At the MS0 level, γ-copper(I) bromide (under an applied pressure of 1.5 GPa) shows a volume of 21.9 Å³/atom. As measured, CuBr (F-43m) at ambient pressure has a volume of 23.03 Å³/atom (diffraction).